First-principles data

Ru, +2.25% biaxial strain in the (10-10) plane | PBE (remark: without LO-TO splitting) | highest phonon wavenumber at q = 0 (without LO–TO splitting) 217 cm^-1
β-Pd3Mg [Pm-3m] | PBEsol | volume per atom 14.9 Å3/atom
β-Y2Si2O7 [C2/m] | PBEsol0 | computed energy gap 7.13 eV
Hg5Se2Te3 [R3m], +3% biaxial strain in the (001) plane | SevenNet-l3i5 (machine-learned potential) | volume per atom 35.8 Å3/atom
lanthanum aluminum scandium oxide (LaAlSc2O6) [P-3m1] | r²SCAN | electron band mass 0.86 m0
ordered Mg0.5Cd0.5I1.25Cl0.75, 2D sheet, +2% biaxial strain in its plane | PBE | computed energy gap 2.30 eV
CdCoTe2 [Cm] | PBEsol | formation enthalpy 0.03 eV atom⁻¹
TaWS2Se2 [P-6m2], +1.6% uniaxial strain along [11-20], other dimensions held | PBE | density of states within about 0.2 eV of the Fermi energy 0.429 states/eV per atom
ordered Mg0.5Zn0.5SnO3 [R3] | LDA | formation enthalpy -2.01 eV atom⁻¹
PbZrO3 [Amm2] | PBEsol | min. optical phonon freq. at Γ (imag. as negative) -71.76 cm^-1
ordered YSc0.5In0.5N2 [R-3m] | WC | hole effective mass (harmonic mean over directions) 0.428 m0
Pb3ZrTi2O9 [Cmm2] | PBE (remark: doubtful: it includes the strain energy of another functional's geometry) | formation enthalpy -2.36 eV atom⁻¹
B20 CoGe, +3.6% shear strain between [001] and [110] | PET-OMat-S+D3(BJ) (machine-learned potential) | elastic strain energy 4.510 meV atom⁻¹ | shear stress component 3.348 GPa
lithium indium sulfide (LiInS2) [R3m] | revTPSS | electron band mass 0.20 m0
Li6F5Br [P2/m], at 2 GPa | GLLB-SC | computed energy gap 6.25 eV
ordered W0.75Mo0.25S0.75Se1.25 [P3m1] | rSCAN (remark: doubtful: it includes the strain energy of another functional's geometry) | formation enthalpy -0.75 eV atom⁻¹
AlBN2 [P3m1], +0.75% shear strain between [1-100] and [11-20] | PBE | min. optical phonon freq. at Γ (imag. as negative) 304.1 cm^-1
sodium titanium molybdenum oxide (Na2TiMoO6) [P4/mmm] | revPBE (remark: doubtful) | density of states within about 0.2 eV of the Fermi energy 0.082 states/eV per atom
ordered PtGe0.5Si0.5 [Pmn21], at 10 GPa | PBEsol | first-shell Si bond distance (max.) 2.557 Å | volume change -4.751 %
ordered Ba0.5Ca0.5HfO3 [P4/mmm] | PBEsol | electron band mass 0.48 m0
Cd2PI [R3m], -0.5% biaxial strain in the (0001) plane | LDA | min. optical phonon freq. at Γ (imag. as negative) 30.32 cm^-1
hcp In | PBE | θD from elastic constants 71.42 K; vs lab value: In (I4/mmm): Debye temperature = 109 K (0 K, calorimetric)
zinc tin nitride (ZnSnN2) [P3m1] | PBEsol | single-crystal elastic constant C44 48.65 GPa | isotropic Poisson ratio (VRH) 0.313 | polycrystalline longitudinal sound velocity 5.825 km/s | transverse acoustic velocity vT in polycrystalline form 3.038 km/s | θD from elastic constants 424.8 K
ZnAl2SnO6 [P-3m1] | PBE+D3(BJ) | volume per atom 11.3 Å3/atom
ordered W0.5Mo0.5O3 [P21/m], +2% biaxial strain in the (001) plane | HSE06@PBE | computed energy gap 1.74 eV
rhombohedral BaTiO3 | PBE (remark: doubtful: it includes the strain energy of another functional's geometry) | E − E(Amm2) -0.97 meV atom⁻¹
tin sulfide (SnS2), 2D sheet, +1.5% biaxial strain in its plane | LDA | elastic strain energy 4.703 meV atom⁻¹ | mean in-plane 2D stress (positive = tensile) 1.353 N/m
Ge2Se3S, sheet | LDA | formation enthalpy -0.15 eV atom⁻¹
CdI2-type SnSe2, -2.25% uniaxial strain along [0001] | r²SCAN+rVV10 | min. optical phonon freq. at Γ (imag. as negative) 126.0 cm^-1
fluorite TiO2 [Fm-3m] | SevenNet-l3i5 (machine-learned potential) | volume per atom 9.4 Å3/atom; vs lab value: TiO2 (P42/mnm): volume = 10.41 Å³/atom (diffraction)
wurtzite CdTe [P63mc], started as wurtzite | PET-OMat-S (machine-learned potential) | shear modulus (VRH average) 12.69 GPa | Hill-averaged Young's modulus 33.65 GPa | single-crystal elastic constant C11 50.39 GPa | single-crystal elastic constant C12 26.45 GPa | single-crystal elastic constant C13 19.64 GPa | single-crystal elastic constant C33 57.97 GPa; vs lab value: CdTe (F-43m): shear modulus = 14.2 GPa, Young's modulus = 38.4 GPa
VMoN2 [P-3m1] | rSCAN | density of states within about 0.2 eV of the Fermi energy 0.479 states/eV per atom | mean Fermi velocity ⟨vF⟩ 4.909 10⁵ m/s